First-principles data

Crystal & Space group & Case & Functional & Result & measured \\
\hline
quartz-type GeO$_2$ & - & under biaxial strain of +1% in the (10$\bar{1}$0) plane & DFT (PBE) & unit-cell edge length c 5.824 Å; volumetric mass density 3.979 g cm⁻³; avg. NN distance r$_{NN}$ 1.767 Å; smallest first-neighbour distance of germanium 1.766 Å; longest Ge–X distance (X = first-shell neighbor) 1.772 Å; out-of-plane strain normal to (10$\bar{1}$0) -0.700 % & unstrained GeO2 (P3221): a = 4.989, c = 5.653 Å (single crystal, 295 K, single-crystal X-ray diffraction); unstrained GeO2 (hexagonal, α-quartz type, P3121): density 4.228 g/cm³ \\
rhombohedral Ti$_4$VN$_5$ & R$\bar{3}$m, rhombohedral & under biaxial strain of +1.5% in the (11$\bar{2}$0) plane & DFT (r2SCAN) & unit-cell edge length c 36.97 Å; volumetric mass density 5.436 g cm⁻³; avg. NN distance r$_{NN}$ 2.108 Å; smallest first-neighbour distance of nitrogen 2.094 Å; longest N–X distance (X = first-shell neighbor) 2.155 Å; out-of-plane strain normal to (11$\bar{2}$0) -0.868 % & - \\